Formula; Symmetry; Case; Method; Remark; Result; lab value
Ir3RhPt2; P3m1; -; HSE06 hybrid DFT; -; mean atomic volume 14.4 Å3/atom; -
Ag2SiO3; P2_12_12_1; +1.5% biaxial strain in the (001) plane, other dimensions held; SevenNet-l3i5 (machine-learned potential); -; "E_strained − E_unstrained 3.246 meV atom⁻¹; average in-plane normal stress (+ tensile, − compressive) 2.320 GPa"; -
ordered Cd0.75Zn0.25S0.5Te0.5; P3m1; -; WC; doubtful: it includes the strain energy of another functional's geometry; ΔH_f -0.47 eV atom⁻¹; -
GeSc2S4; Cmme; -; DFT (PBEsol); doubtful: it relaxed to a cell whose proportions differ from the given one's by over 8%; mean atomic volume 19.9 Å3/atom; -
CoNi5In2; I4/mmm; -; PBEsol+SOC; -; magnetization M 0.32 Bohr magnetons per atom; -
Mn3B4; Immm; -; DFT (PBEsol); -; ΔH_f -0.46 eV atom⁻¹; formation enthalpy -236.4 kJ/mol (orthorhombic, 298 K)
Ti3Pd5; P4/mmm; +1.2% uniaxial strain along [100]; r2SCAN meta-GGA; -; "lattice parameter c 11.44 Å; density ρ 9.124 g/cm³; average nearest-neighbour interatomic distance 2.661 Å; shortest center-to-vertex distance in the Pd coordination polyhedron 2.610 Å; longest Pd–neighbour distance in the first coordination sphere 3.314 Å; mean transverse strain ε_trans -0.532 %"; unstrained Ti3Pd5 (tetragonal tP8, P4/mmm): a = 3.263, c = 11.436 Å
C3H7NO2S; P212121; -; r2SCAN+D3(BJ); -; mean atomic volume 9.3 Å3/atom; volume 9.40 Å³/atom (30 K, diffraction)